{"compound": "sodium cadmium phosphate (NaCdPO4)", "space_group": "#82", "method": "DFT-PBEsol", "cell volume per atom [Å³ per atom]": 15.5, "measured": "NaCdPO4 (Pna21): volume 12.71 Å³/atom (diffraction)"}
{"compound": "Ti3Pt2PdGa2Al", "space_group": "#38", "method": "r2SCAN+rVV10+SOC", "remark": "doubtful: the average over energy may be far from the value at the Fermi level itself, and can even change the other way", "DOS within ~0.2 eV of E_F [states/eV per atom]": 0.571}
{"compound": "fcc Ir", "space_group": "Fm-3m", "system": "+1.6% uniaxial strain along [110]", "method": "HISS", "computed E_gap [eV]": 0.00, "measured": "unstrained Ir (fcc, Fm-3m): band gap 0 eV (a metal, no gap)"}
{"compound": "ordered ZnS0.2Te0.8", "space_group": "#160", "method": "DFT-HSE06", "remark": "doubtful: it includes the strain energy of another functional's geometry", "heat of formation [eV atom⁻¹]": -0.64}
{"compound": "L12 niobium trialuminide", "method": "vdW-DF3-opt2", "lowest zone-center optical phonon frequency (negative if imaginary) [cm-1]": 206.7}
{"compound": "AlBN2", "space_group": "#156", "system": "ε_biax = +1% in the (0001) plane", "method": "DFT-HSE06", "computed minimum direct band gap [eV]": 6.377}
{"compound": "MgSn4Se5", "space_group": "R-3m", "system": "+1% biaxial strain in the (0001) plane, other dimensions held", "method": "PET-OMat-S (machine-learned potential)", "strain energy [meV/atom]": 1.682, "average in-plane normal stress (+ tensile, − compressive) [GPa]": 0.992}
{"compound": "BaCu2Al", "space_group": "R-3m", "method": "vdW-DF2", "DOS within ~0.2 eV of E_F [states/eV per atom]": 0.577, "Fermi-surface average of v_F [10⁵ m/s]": 5.475}
{"compound": "NbNiB4 (niobium nickel boride)", "space_group": "#65", "method": "TM", "remark": "doubtful: it includes the strain energy of another functional's geometry", "heat of formation [eV atom⁻¹]": -0.40}
{"compound": "Hg2CdTe3 (mercury cadmium telluride)", "space_group": "#44", "method": "DFT-PBEsol", "remark": "without LO-TO splitting", "maximum zone-center phonon frequency (no LO-TO splitting) [cm-1]": 148}
{"compound": "Ni2Ge", "space_group": "P63/mmc", "system": "-1% biaxial strain in the (0001) plane", "method": "DFT-PBEsol", "cell volume per atom [Å³ per atom]": 11.3}
{"compound": "Cu4AlSn", "space_group": "F-43m", "method": "DFT-PBEsol", "bulk modulus K [GPa]": 124}
{"compound": "Pb3Cd2S2Se3", "space_group": "R3m", "method": "LC-ωPBE", "computed E_gap [eV]": 5.08}
{"compound": "InScGe2O7", "space_group": "#5", "method": "r2SCAN+rVV10", "computed E_gap [eV]": 3.64}
{"compound": "V5Pd", "space_group": "Cmmm", "system": "-2.25% uniaxial strain along [001], other dimensions held", "method": "DFT-HSE06", "DOS within ~0.2 eV of E_F [states/eV per atom]": 0.579}
{"compound": "γ′-TaCo3", "method": "HISS+SOC", "cell volume per atom [Å³ per atom]": 11.4, "measured": "volume 12.36 Å³/atom (diffraction)"}